First-principles data

Ga2AlAs3 (P3m1), Fe_Ga (site 3 of 4), 1 in 12
functional: GGA-PBE
remark: doubtful: the moment doesn't fit the electron count, so bands are partly filled on this k-mesh
net spin moment of the cell: 4 μB
largest spin moment on one atom: 2.986 μB

CaZnO2 (Cmmm)
functional: GGA-PBE
remark: doubtful: it includes the strain energy of another functional's geometry
formation energy: -2.06 eV per atom

Li3Ag (Fm-3m), (110) surface, 6.8 Å film
functional: GGA-PBEsol
mean distance to the nearest neighbour: 2.685 Å
distance between the film's outermost nuclei: 4.632 Å
shortest distance between two atoms: 2.608 Å

CdHgPI (Pmm2), V_I^{×}, 32-atom cell, from the pure elements
functional: r2SCAN+rVV10
remark: doubtful: it includes the strain energy of another functional's geometry
formation energy: 3.47 eV

GeSi3C3Sn (P3m1), V_Ge^{×}, 32-atom cell
functional: GFN1-xTB (tight binding)
density of states within about 0.4 eV of the Fermi level: 0.132 states/eV per atom

C15 HfV2 (Fd-3m)
functional: GGA-PBEsol
lattice constant a: 7.214 Å
observed: a = 7.382 Å (polycrystal, 295 K, powder X-ray diffraction)

InAlO3 (P6_3/mmc)
functional: MACE-MPA-0+D3(BJ) (machine-learned potential)
volume: 11.0 Å³ per atom

AgCuAl2O4 (P-6m2)
functional: vdW-DF-cx
volume: 10.7 Å³ per atom